Calculations on MgNi₂O₃ in C2/m, #12 with WC yield a largest local spin magnetic moment μ_spin of 1.375 Bohr magnetons.
Calculations on Mo₆AlSi in Pm3̄, #200 with rev-vdW-DF2 yield a DOS within ~0.2 eV of E_F of 0.508 states/eV per atom.
With PET-OMat-S (machine-learned potential), we obtain for InGa5AlAs7 in R3m a V/N of 25 A^3/atom.
Calculations on bct indium (+1% [001] uniaxial strain) with HSE06 yield a computed E_g of 0.0 eV. In experiments on unstrained In (I4/mmm), the band gap is 0 eV (a metal, no gap).
Calculations on Ti₂Cu₂C in R3̄m, #166 (cell parameters taken from Ti₂Au₂C) with PBEsol+DMFT yield a long-time d-shell moment in the paramagnet (maximum over sites) of 0.122 Bohr magnetons, a largest unscreened (instantaneous) d-shell local moment of 1.572 Bohr magnetons and a mass enhancement factor of 1.112.
With rVV10, we obtain for TiSeTe in P6₃mc, #186 (cell parameters taken from ZrSeTe) (remark: without LO-TO splitting) a top zone-centre optical mode of 244 cm^-1.
Calculations on wurtzite BeO in P63mc (+6.75% shear strain between [1-100] and [11-20]) with PBEsol+D3(BJ) yield a lowest q = 0 optical phonon frequency ν_opt (minus sign if imaginary) of 314.7 cm^-1, a relative permittivity ε_r (electronic contribution, averaged over directions) of 3.134 and a long-wavelength index of refraction (isotropic average) of 1.770. When unstrained BeO (P63mc) is measured, the electronic permittivity is 2.93 (infrared Lorentz oscillator parameter). When unstrained BeO (hexagonal, P63mc) is measured, the refractive index is 1.719 (293 K).
With HSE06, we obtain for CsSr₂SbO in P4/mmm, #123 a formation energy per atom of -1.4 eV/atom.
With HSE06, we obtain for CsScCdF₆ in P312, #149 a V/N of 21 A^3/atom.
With MACE-MPA-0 (machine-learned potential), we obtain for TiNbMo₄ in F4̄3m, #216 (remark: without LO-TO splitting) a top zone-centre optical mode of 237 cm^-1.
Calculations on magnesium tetraphosphide in P2₁/c, #14 (under an applied pressure of 5 GPa) with PET-MAD-S 1.6 (machine-learned potential) yield a V/N of 19 A^3/atom. Measurements on MgP4 (P21/c) at ambient pressure find a volume of 19.46 Å³/atom (diffraction).
With PET-MAD-S 1.6 (machine-learned potential), we obtain for Ca3AlN3 in P4/mmm a C44 of 36.33 GPa, a Hill-averaged Poisson ratio of 0.260, a v_L (polycrystal) of 6.935 km/s, a speed of sound (shear waves, polycrystal) of 3.948 km/s and a Debye temperature Θ_D from the average sound velocity of 516.9 K.